Calculated properties

[evGW0 from r2SCAN] SrMg2N2 (space group P-3m1): least direct gap by evGW0 = 3.47 eV
[r2SCAN+rVV10] Ir4Ge5(112) (space group P-4c2): work function = 4.89 eV
[r2SCAN meta-GGA] Ta4V9 (space group R-3m) (remark: the magnetic order is undecided): net magnetic moment = 0.08 μB/atom
[r2SCAN+rVV10] Ag2BeSnTe4 (space group I-42m), interstitial O: binding energy of one added O atom = 1.70 eV, volume that one added O atom takes up = 10.6 Å³, change of the cell's net moment with one O atom added = 0.00 μB
[HSE06 hybrid DFT] wurtzite AlN (space group P63mc): calculated band gap = 5.60 eV; vs lab value: band gap = 6.02 eV
[r2SCAN meta-GGA] Ta2V3Os (space group R-3m), (10-11) surface: surface energy = 3.44 J/m2
[r2SCAN meta-GGA] 6H-IrSrO3(100) (space group C2/c): work function = 4.58 eV; vs lab value: IrSrO3 (orthorhombic perovskite, Pnma): work function = 5.3 eV (film, XPS secondary electron cut-off)
[derived from HSE06, and from the study of doping limits (r2SCAN+rVV10, against HSE06's band edges)] ZnTe (space group F-43m): span between the two doping limits = 2.42 eV
[r2SCAN meta-GGA] SnZnCu2TeSe3 (space group Cm): calculated band gap = 0.00 eV
[the study of adsorption in HSE06 (starting from r2SCAN's structures)] RbGaTe2 (space group I4/mcm), (110) surface: adsorption energy of CO by HSE06 = -0.14 eV
[r2SCAN meta-GGA] In2BeSiN4 (space group I-42m): bulk modulus = 173 GPa
[r2SCAN+rVV10] Y2Mn2O7 (space group Fd-3m), (111) surface (remark: may be polar): surface energy = 1.67 J/m2